formula & space group & method & remark & result & experiment \\
\hline
α-elemental tin & - & GFN1-xTB (tight binding) & - & mean atomic volume 34.4 Å³/atom & volume = 34.19 Å³/atom (diffraction) \\
ruthenium monoaluminide & R$\bar{3}$m, rhombohedral & PBE & - & mean atomic volume 13.5 Å³/atom & RuAl (Pm-3m): volume = 13.39 Å³/atom (diffraction) \\
TiNb2C & P63/mmc & PET-OMat-S (machine-learned potential) & without LO-TO splitting & highest-frequency Γ mode without LO–TO splitting 591 1/cm & - \\
Ni$_2$AgSn & Fm$\bar{3}$m, cubic & PET-OMat-S (machine-learned potential) & - & polycrystalline shear modulus in the Voigt-Reuss-Hill approximation 26.83 GPa; VRH-averaged elastic modulus E 75.43 GPa; elastic modulus C$_{11}$ 139.1 GPa; elastic modulus C$_{12}$ 130.4 GPa; elastic modulus C$_{44}$ 70.05 GPa; isotropic Poisson ratio (VRH) 0.406 & - \\